Computed values

| Crystal | Space group | Case | Theory | Calculated E$_{g}$ [eV] | experimental value |
|---|---|---|---|---|---|
| CaTiO$_{3}$ (calcium titanium oxide) | Pm$\bar{3}$m | with the lattice vectors of PbTiO$_{3}$ | HSEsol | 3.14 | unstrained CaTiO3 (orthorhombic perovskite, Pnma): band gap = 3.62 eV (powder, 300 K, UV-vis diffuse reflectance) |
| Ga$_{4}$P$_{3}$Sb | Amm2 | - | PBE0 | 1.59 | - |
| TiVO3 | R3c | +1% biaxial strain in the (10-10) plane | DFT (r2SCAN) | 0.49 | - |
| Li$_{2}$SiO$_{3}$ | Cmc2$_{1}$ | - | HSE06@PBE | 7.33 | - |
| CoPtSi$_{2}$ (cobalt platinum silicide) | P2$_{1}$ | - | r²SCAN+rVV10 | 0.00 | - |
| GaN (gallium nitride) | - | +1.5% (0001) biaxial strain | DFT-PBE | 1.51 | unstrained GaN (hexagonal, P63mc): band gap = 3.5 eV (0 K) |
| GaAl$_{3}$O$_{6}$ (gallium aluminum oxide) | Cm | - | DFT (LDA) | 3.81 | GaAl3O6 (alloy, R-3c): band gap = 7.88 eV (film, XPS energy-loss onset) |
| Hf3ZrO8 | P1 | - | HSE06@PBE | 6.08 | - |
| intermetallic CdGa$_{2}$Bi$_{2}$ | Cmmm | with the lattice vectors of CdAl$_{2}$Bi$_{2}$ | vdW-DF2 | 0.00 | - |
| β-Pb3P2O8 | R-3m | +1% biaxial strain in the (11-20) plane | HSE06@PBE | 4.54 | - |
| Ba$_{3}$N (barium nitride) | P6$_{3}$/mcm | ε_[0001] = +0.5%, uniaxial | DFT-PBE | 0.00 | unstrained Ba3N (P63/mcm): band gap = 0 eV (metallic, no gap) |
| intermetallic GdNaInHg | P4/nmm | - | PW91 | 0.00 | - |
| SrPbZrSnO$_{6}$ | I$\bar{4}$ | - | hybrid DFT (HSE06) | 4.53 | - |
| Ca$_{2}$H$_{3}$PO$_{6}$ | P$\bar{6}$2m | ε_[0001] = +3.6%, uniaxial | PBE0@PBE | 4.21 | - |
| MnPS$_{3}$ | C2/m | - | DFT (r2SCAN) | 1.73 | band gap = 3.0 eV (monoclinic) |
| cubic perovskite PbSnO$_{3}$ | - | - | RPBE | 0.42 | PbSnO3 (Fd-3m): band gap = 2.8 eV (powder, UV-vis diffuse reflectance) |